Calculated properties

YCoSi2 (Cmcm) by r²SCAN → ΔE for the lowest-energy site swap of two unlike atoms 0.70 eV
ScAsTe (Pnma) by HSE06 → mean atomic volume 22.2 Å³/atom
Cu6Zn3Sn3Se4S8 (Cm) by DD-RSH-CAM with spin-orbit coupling → computed band gap 1.21 eV
cubic BaSnO3 (Pm-3m) by r2SCAN, quasi-harmonic to first order → average linear CTE at room temperature (r2SCAN) 9.0 ppm/°C, r²SCAN mean coefficient of linear thermal expansion (CLTE) between 300 and 1000 K 10.3 ppm/°C, thermodynamic Gruneisen parameter γ_th at room temperature from the r2SCAN meta-GGA 1.72, isochoric temperature derivative of pressure at room temperature from r2SCAN 4.16 MPa/K [measured: linear thermal expansion coefficient = 9.3 10⁻⁶/K (polycrystal, 95% dense, 300 to 1773 K)]
scheelite-type ZrSiO4 by r²SCAN → ρ 5.15 g cm⁻³, decomposition energy (negative if stable) 69 meV/atom, cohesive energy per atom 6.97 eV/atom [measured: density = 5.16 g/cm³ (reidite, scheelite type)]
BaPd2Zn2 (Fddd), (111)-oriented surface by RPBE → hydrogen adsorption energy calculated with the RPBE functional -0.21 eV
Ag2HgSiSeS3 (Pc) by r²SCAN → B_0 53 GPa
lithium niobate-type MgTiO3 by r2SCAN+rVV10 → magnetic moment 0.00 Bohr magnetons per atom
L12 TaCo3 (Pm-3m) by r²SCAN → ΔE_f -0.07 eV/atom
Ti3SnO8 (Cmmm) by HSE06 → computed direct gap E_g^dir 3.36 eV, bandgap calculated with spin–orbit coupling (SOC) 3.36 eV
BaNd2CoO5 (Immm), neutral point defect Va_O, at the O-rich extreme by r2SCAN+U → defect formation enthalpy ΔH_f 5.46 eV
NpSi2 (I41/amd) by r²SCAN → ρ 8.55 g cm⁻³, decomposition energy (negative if stable) -148 meV/atom, cohesive energy per atom 5.11 eV/atom, total DOS at the Fermi energy 0.69 per eV per atom [measured: density = 9.08 g/cm³ (X-ray)]
Pd15AuSb4 (P4/mmm) by r²SCAN → average energy of a set of vacancies 0.61 eV
Ba2Zr7O16 (R-3) by r²SCAN → ρ 5.89 g cm⁻³, decomposition energy (negative if stable) 34 meV/atom, cohesive energy per atom 7.22 eV/atom
Pt2AuH2 (I4/mmm) by r²SCAN → magnetic moment 0.00 Bohr magnetons per atom
V2Ru3Be (P-3m1), (0001)-oriented surface by r²SCAN → surface formation energy 3.40 J m⁻²
orthorhombic BiTaO4, (001)-oriented surface by r²SCAN → adsorption energy of the undissociated H2 molecule with the r²SCAN meta-GGA -0.08 eV
NaLiCdO2 (C2/m) by r²SCAN → B_0 74 GPa
Hf11N12 (P-1), point defect H_i by r²SCAN → single-atom hydrogen binding energy in the host -1.02 eV, ΔV on adding one H atom 3.2 Å³, M_tot(host cell + one H atom) − M_tot(host cell) 0.00 μ_B
C6O2F4 (P21/c) by an optimally tuned hybrid → computed band gap 4.58 eV
Rh2As (Pnma) by r²SCAN → magnetic moment 0.00 Bohr magnetons per atom
Zr3CTe (Cmcm), face: (0 1 0), rich: Te by r2SCAN+rVV10 → γ_(010) (most stable termination, Te-rich limit) 0.51 J m⁻², work function of the most stable (010) termination in the Te-rich limit 4.36 eV
Ti53PdC27N27 (P1) by r²SCAN → ΔE_f -1.44 eV/atom
Cu2HgSnSe3S (Cm) by derived from HSE06, and from the study of doping limits (r2SCAN+rVV10, against HSE06's band edges) → width of the Fermi-level window between the doping limits 0.47 eV
BiIn2O5 (C2/c) by r²SCAN → ΔE_f -1.47 eV/atom
Pd4GaGe (Pnma), (100)-oriented surface by r²SCAN → surface formation energy 1.43 J m⁻²
CaPtCu (Imma), (013)-oriented surface by r2SCAN+rVV10 → surface formation energy 1.41 J m⁻²
AgZn4 (P21/m) by r²SCAN → mean atomic volume 14.6 Å³/atom
Sr8Y3BiCu8Nb4O32 (P1) by r2SCAN+U → modulus of rigidity (G) 70 GPa, Young's modulus (Y) 177 GPa
Sr5Cu2O8 (I4/mmm) by r²SCAN → B_0 107 GPa
Zn4Cr3P8O28Se (P1) by r2SCAN+U (remark: the magnetic order is undecided) → maximum local magnetic moment 3.07 μ_B, saturation magnetic polarisation J_s 0.09 T, E(lowest non-FM order) − E(FM) 0.0 meV per magnetic atom
BaRh2P2 (I4/mmm), (001)-oriented surface by r²SCAN → work function φ 1.63 eV